Calculated properties

Task: estimate the HSE06@PBE result for a two-dimensional structure of InAlS3 (#8) (1-layer).
Answer: theoretical band gap 2.17 eV

Q: What does PBEsol give for NaLi3Ta4O12 (#155)?
A: The formation energy is -2.75 eV/atom.

Q: What does PBEsol give for a neutral Sb-on-Ga antisite (site 1 of 3) in Ga3Al2Sb5 (Cm) (30-atom cell) (remark: doubtful)?
A: The net spin moment of the cell is 0.442 μB and the largest spin moment on one atom is 0.038 μB.

Q: What does r2SCAN give for Ti2NbVN4 (#47)?
A: The lattice constant a is 3.001 Å, the lattice constant b is 4.269 Å and the lattice constant c is 6.021 Å.

Q: What does MACE-MPA-0 (machine-learned potential) give for W6C5 (#12)?
A: The formation energy is 0.11 eV/atom.

Q: What does PBEsol give for Hf3S5Se (#146)?
A: The hole mass (harmonic mean over directions) is 0.708 m_e.

Q: What does LDA give for a neutral cadmium monovacancy (site 2 of 2) in CdZn2S3 (#146) (24-atom host supercell, chemical potentials taken from the elemental phases) (remark: doubtful: it includes the strain energy of another functional's geometry)?
A: The formation energy is 4.32 eV.

Task: estimate the HSE06 result for a sulfur substitutional on tellurium (next to 2 Bi and 1 Sb) in Sc2BiSbSe4Te2 (#1) (substituted fraction x = 1/6).
Answer: theoretical widest gap near the Fermi level 0.962 eV and theoretical gap between filled and empty levels 0.962 eV

Task: estimate the PBE result for the NiAs-type RhBi (10-10) surface (film thickness 7.2 Å).
Answer: surface energy 0.76 J/m2

Q: What does LDA give for ZrPCl (#156) (with +2.4% equibiaxial strain applied parallel to (0001))?
A: The theoretical widest gap near the Fermi level is 1.709 eV and the theoretical gap between filled and empty levels is 1.709 eV.

Q: What does PBE+D4 give for a sheet of AlGaCl6 (C2) (2 layers)?
A: The cleavage energy is 0.20 J/m2.

Q: What does PBEsol give for the PtGe4 (001) surface (#125) (film thickness 9.7 Å)?
A: The density of states within about 0.2 eV of the Fermi level is 0.355 states/eV per atom.

Task: estimate the PBEsol result for InBNSb (#160).
Answer: lattice constant a 3.622 Å and lattice constant c 18.11 Å

Q: What does vdW-DF2 give for a tellurium substitutional on bromine in Na4PBr (#166) (substituted fraction x = 1/4) (remark: doubtful: the moment doesn't fit the electron count, so bands are partly filled on this k-mesh)?
A: The net spin moment of the cell is 0.778 μB and the largest spin moment on one atom is 0.198 μB.

Task: estimate the r2SCAN result for a neutral tellurium monovacancy in sphalerite-type cadmium telluride (calculated in a cell of 32 atoms).
Answer: mean outward shift of the defect site's first shell of neighbours -0.124 Å and largest shift of a host atom 0.914 Å

Task: estimate the r2SCAN result for a sheet of Mn2NiPtCl8 (remark: not the ground state).
Answer: magnetic moment 1.00 μB/atom

Task: estimate the PET-OMAD-S (machine-learned potential) result for the (010) surface of Ga2AlPAs2 (Imm2) (5.9 Å film).
Answer: surface energy 0.68 J/m2

Task: estimate the MACE-MPA-0 (machine-learned potential) result for SiGe5N8 (R-3m).
Answer: bulk modulus 206 GPa

Q: What does PBE+D4 give for Ga2TeSe (#187)?
A: The elastic constant C44 is 11.30 GPa.

Task: estimate the r2SCAN result for the TiVSi4 (010) surface (#38) (film thickness 3.5 Å).
Answer: surface energy 2.15 J/m2

Task: estimate the PBEsol result for the CaPd2Ge2 (100) surface (#139) (film thickness 6.4 Å).
Answer: density of states within about 0.2 eV of the Fermi level 0.547 states/eV per atom

Q: What does vdW-DF-cx give for a two-dimensional structure of 3R-tungsten disulphide (1-layer)?
A: The ionization potential is 5.80 eV.
Measurements on WS2 (R3m) find an ionisation energy of 5.74 eV (film, 1 layer).

Q: What does PBEsol give for a neutral tungsten monovacancy (6-fold site) in CdZnW2O8 (#3) (24-atom host supercell, chemical potentials taken from the elemental phases)?
A: The formation energy is 17.10 eV.

Q: What does PBEsol give for the (110) surface of MnNi2Al (Fm-3m) (4.0 Å film)?
A: The mean distance to the nearest neighbour is 2.416 Å, the distance between the film's outermost nuclei is 2.265 Å and the shortest distance between two atoms is 2.406 Å.